Computed values

scheelite CaWO4, +2% uniaxial strain along [001]
functional: GGA-PBEsol
remark: without LO-TO splitting
highest zone-center phonon: 906 cm-1
experimental value: unstrained CaWO4 (I41/a): highest zone-centre phonon = 910 cm⁻¹ (spontaneous Raman)

orthorhombic CsBaBr3 (No. 62)
functional: r²SCAN
remark: without LO-TO splitting
highest zone-center phonon: 146 cm-1

orthorhombic SiSSe (No. 46), at 8 GPa
functional: r²SCAN+D3(BJ)
remark: without LO-TO splitting
highest zone-center phonon: 615 cm-1

alpha-Ti (P63/mmc), +2.4% biaxial strain in the (10-10) plane, other dimensions held
functional: PET-MAD-S 1.6 (machine-learned potential)
remark: without LO-TO splitting
highest zone-center phonon: 150 cm-1